First-principles data

Formula	Symmetry	System	Method	Result	measured
Ba₂N₂Br	C2/c, No. 15	ε_[100] = -0.8%, uniaxial	r²SCAN	lattice constant a 15.96 Å; lattice constant b 4.396 Å; lattice constant c 7.243 Å; density 5.090 g/cm³; mean distance to the nearest neighbour 2.212 Å; shortest distance from Br to its first shell of neighbours 3.400 Å	-
In₃Al₂AsSb₄	R3m, No. 160	(0001) in-plane biaxial strain of -1%	r²SCAN	lattice constant a 4.422 Å; lattice constant c 54.95 Å; density 5.141 g/cm³; mean distance to the nearest neighbour 2.673 Å; shortest distance from In to its first shell of neighbours 2.687 Å; longest distance from In to its first shell of neighbours 2.829 Å	-
BaNiO₃	P6₃mc, No. 186	-	GGA-PBEsol	lattice constant a 5.587 Å; lattice constant c 4.792 Å; density 6.256 g/cm³; mean distance to the nearest neighbour 2.054 Å; shortest distance from O to its first shell of neighbours 1.866 Å; longest distance from O to its first shell of neighbours 1.869 Å	a = 5.631, c = 4.808 Å (diffraction)
D023 Pd₃In	-	ε_[001] = +1%, uniaxial	r²SCAN	lattice constant a 4.069 Å; lattice constant c 15.46 Å; density 11.27 g/cm³; mean distance to the nearest neighbour 2.799 Å; shortest distance from In to its first shell of neighbours 2.805 Å; longest distance from In to its first shell of neighbours 2.877 Å	-
KNaTl₂Br₄	P2/m, No. 10	-	r²SCAN	lattice constant a 7.898 Å; lattice constant b 4.553 Å; lattice constant c 8.074 Å; density 4.779 g/cm³; mean distance to the nearest neighbour 3.175 Å; β of the conventional cell 108.9 °	-
TlSe-type In₀.₅Ga₀.₅Te	I4/mcm, No. 140	(110) in-plane biaxial strain of -1%	r²SCAN	lattice constant a 8.530 Å; lattice constant c 6.717 Å; density 5.977 g/cm³; mean distance to the nearest neighbour 2.824 Å; shortest distance from In to its first shell of neighbours 3.359 Å; longest distance from In to its first shell of neighbours 3.601 Å	-
stannite Cu₂HgSiTe₄	I4̄2m, No. 121	-	r²SCAN	lattice constant a 6.152 Å; lattice constant c 11.84 Å; density 6.419 g/cm³; mean distance to the nearest neighbour 2.596 Å; shortest distance from Cu to its first shell of neighbours 2.572 Å; longest distance from Cu to its first shell of neighbours 2.572 Å	a = 6.095 Å (tetragonal), density = 6.551 g/cm³ (stannite, 300 K, X-ray)
ordered Si₀.₅Ge₀.₅	P3m1, No. 156	(0001) in-plane biaxial strain of +4.5%	r²SCAN	lattice constant a 4.090 Å; lattice constant c 15.86 Å; density 3.639 g/cm³; mean distance to the nearest neighbour 2.416 Å; shortest distance from Si to its first shell of neighbours 2.406 Å; longest distance from Si to its first shell of neighbours 2.482 Å	-